Cu₄TiTeS₃ (Cm) by HSE06 → formation energy per atom -0.7 eV/atom
Ba-Zn-Ag-Ga compound BaZn₂AgGa (I4mm) by r2SCAN → formation energy per atom -0.3 eV/atom
potassium hexafluoroplatinate (Fm3̄m) by vdW-DF2 → formation energy per atom -2.5 eV/atom; vs measured: K2PtF6 (P-3m1): formation enthalpy = -2055 kJ/mol (at 298 K, by solution calorimetry)
Mg₂Pd₃As (magnesium palladium arsenide) (R3̄m) by r2SCAN → formation energy per atom -0.6 eV/atom
ordered Ni₅Sn₀.₅Ge₀.₅ (C2/m) by SevenNet-0 (machine-learned potential) → formation energy per atom -0.1 eV/atom
KAgMgS2 (P2/c) by SevenNet-l3i5 (machine-learned potential) → formation energy per atom -1.0 eV/atom
Ba4AsSe2Cl (P2/m) by HSE06 → formation energy per atom -2.1 eV/atom
Ba3Sc2O7 (I4/mmm) by LDA → formation energy per atom -3.4 eV/atom
HgGa₂SnAs₄ (mercury gallium tin arsenide) (I4̄2m) by r2SCAN → formation energy per atom -0.2 eV/atom
Sr₂SH₂ (I4/mmm) by PBEsol → formation energy per atom -1.2 eV/atom
Ti4N3 (R-3m) by PET-MAD-S 1.6 (machine-learned potential) → formation energy per atom -1.8 eV/atom
La-Ag-In compound La₂AgIn₃ (P3m1) by PBEsol → formation energy per atom -0.5 eV/atom
BaCu₂B₂ (barium copper boride) (I4/mmm) by PBEsol → formation energy per atom 0.2 eV/atom
Mg₄PtZnGe₂ (magnesium platinum zinc germanide) (P6̄m2) by r2SCAN+SOC → formation energy per atom -0.2 eV/atom
SrZnAsF (P4/nmm) by r2SCAN → formation energy per atom -2.1 eV/atom
InB₃Sb₂As₂ (Amm2) by HSE06 → formation energy per atom 0.4 eV/atom
Ta-Ag-Pd-Al compound Ta₂AgPdAl₂ (C2/m) by SevenNet-l3i5 (machine-learned potential) → formation energy per atom -0.3 eV/atom
CaCrOS (Cmc2₁) by r2SCAN → formation energy per atom -2.0 eV/atom
CaGaSiN (P4/nmm) by MS-PBEl → formation energy per atom -0.5 eV/atom
LiGaSSe (R3m) by r2SCAN+D3(BJ) → formation energy per atom -0.7 eV/atom
Mg4RhAg (P4/mmm) by HSE06 → formation energy per atom -0.3 eV/atom
LiIrS2 (P3m1) by PBEsol → formation energy per atom -0.7 eV/atom
BiGeSbSe₄ (R3m) by r2SCAN (remark: doubtful: it includes the strain energy of another functional's geometry) → formation energy per atom -0.3 eV/atom
Ag₂B (silver boride) (Pnnm) by PBEsol (remark: doubtful: it relaxed to a cell whose proportions differ from the given one's by over 8%) → formation energy per atom 0.8 eV/atom